compound & symmetry & case & functional & remark & result & observed \\
\hline
Na6S5O & P31m & -1% biaxial strain in the (0001) plane & HSE06@PBE & - & theoretical direct gap E_g,dir 2.521 eV & - \\
I1 Na1 Si1 Sr2 & P4mm, No. 99 & - & vdW-DF-C09 & - & min. optical phonon freq. at Γ (imag. as negative) 43.07 cm⁻¹ & - \\
KLaHf2O6 & Fm-3m & - & PBEsol & - & min. optical phonon freq. at Γ (imag. as negative) -238.8 cm⁻¹; average electronic part of the relative permittivity 4.915; directionally averaged long-wavelength refractive index 2.217; refractive index difference n_e − n_o 0.000 & - \\
PtPd3Ge4 & Pm & - & PBE & - & average DOS within approximately ±0.2 eV of the Fermi level 0.290 states/eV per atom & - \\
Al2 N1 P1 & P-4m2, No. 115 & using the Ga2NP cell parameters & PBE+D3(BJ) & - & Voigt–Reuss–Hill shear modulus 64.93 GPa; isotropic Young's modulus in the Voigt–Reuss–Hill (VRH) scheme 158.3 GPa; C11 180.8 GPa; C12 35.89 GPa; C13 67.59 GPa; C33 140.8 GPa & - \\
As3 Ga2 In2 Sb1 & R3m, No. 160 & +1.5% uniaxial strain parallel to [0001] & SevenNet-l3i5 (machine-learned potential) & - & strain energy per atom 1.343 meV/atom; axial stress under uniaxial loading (tensile positive) 1.028 GPa & - \\
Ge2 Hf1 Si2 Ti3 & Pm, No. 6 & ε_biax = -2.25% in the (001) plane & PBE & - & average DOS within approximately ±0.2 eV of the Fermi level 0.341 states/eV per atom & - \\
lead iron tantalate (Pb2FeTaO6) & P4/mmm, No. 123 & +3.6% shear, axes [110] and [001] & PBEsol & not the ground state & average DOS within approximately ±0.2 eV of the Fermi level 0.306 states/eV per atom; DOS spin polarization near E_F -45.84 %; largest local magnetic moment (spin contribution) 3.254 μ_B; strain energy per atom 3.599 meV/atom; τ 2.604 GPa & unstrained Pb2FeTaO6 (alloy, R3m): ordered moment = 3.08 μB (for Fe, 10 K, neutron powder diffraction) \\
CaCu5-type LaCo5 & P6/mmm & - & PBEsol & - & magnetic moment 1.16 Bohr magnetons per atom & saturation moment per atom = 1.22 μB \\
As2 Ba4 O1 & I4/mmm, No. 139 & using the Sr4As2O cell parameters & PBE & doubtful: the gap is so narrow that the bands may be inverted & hole effective mass (harmonic mean over directions) 0.117 mₑ & - \\
Ba10 Br4 Cl1 N5 & R-3m, No. 166 & +0.75% uniaxial strain parallel to [11-20] & optB88-vdW & - & theoretical direct gap E_g,dir 1.153 eV & - \\
HfZrSe2Te2 & - & sheet & PBE & - & unit-cell parameter a 3.875 Å; b lattice parameter 6.711 Å; mean nearest-neighbour distance 2.757 Å; distance between the outermost atomic planes 3.698 Å & - \\
S1 Se2 Te2 Zn5 & Imm2, No. 44 & - & PBEsol & - & conduction-band effective mass 0.10 mₑ & - \\
InCuSc2O4 & P-6m2 & on the lattice of InCuGa2O4 & r2SCAN & doubtful: so small a gap may close between the k-points & theoretical VBM–CBM gap 0.07 eV & - \\
L10 iron palladium & - & external pressure of 10 GPa & r2SCAN & - & V/N 13.1 Å3/atom & - \\
molybdenum sulfide selenide (MoSeS) & - & nanosheet & PBE & doubtful & electron affinity χ 3.72 eV & - \\